Computed values

- C38 P7 Sr14 [P-3]: r2SCAN+rVV10 formation energy -0.43 eV/atom
- C2 Lu1 N1 Zr2 [I4/mmm]: r²SCAN formation energy -1.32 eV/atom
- Br10 Pd1 Y6 [P-1]: r2SCAN+rVV10 formation energy -1.81 eV/atom
- B1 Be1 Tc2 [Amm2]: r²SCAN formation energy -0.35 eV/atom
- Li2 Mo2 O10 U1 [P-1]: r²SCAN formation energy -2.52 eV/atom; vs observed: formation enthalpy = -3456 kJ/mol (powder, 298 K, HF solution calorimetry)
- Pt3HgZn2 [P4/mmm]: r²SCAN formation energy -0.43 eV/atom
- K2Zr3OF12 [R-3m]: r²SCAN formation energy -3.89 eV/atom
- RbAuTe [Pmma]: r²SCAN formation energy -0.79 eV/atom
- C4 N4 Ni1 Zn1 [I-4m2]: r²SCAN formation energy 0.19 eV/atom
- Cs1 F3 N1 V1 [R3m]: r²SCAN formation energy -2.33 eV/atom
- Ca1 Ge1 O3 [R-3c]: HSE formation energy -2.29 eV/atom; vs observed: Ca1 Ge1 O3 (P-1): formation enthalpy = -1280 kJ/mol (298 K, thermochemical tables)
- Cs1 O3 Sb1 [P21/m]: r²SCAN formation energy -1.66 eV/atom
- RaOs2B2 [I4/mmm]: r2SCAN+rVV10 formation energy -0.15 eV/atom
- Nb1 O2 [Pbcn]: GGA-PBEsol formation energy -2.56 eV/atom; vs observed: Nb1 O2 (I41/a): formation enthalpy = -796.2 kJ/mol (298 K)
- O5 Pb2 U1 [C2/c]: r²SCAN formation energy -2.31 eV/atom
- Ca4MnO6 [R-3c]: r²SCAN formation energy -2.95 eV/atom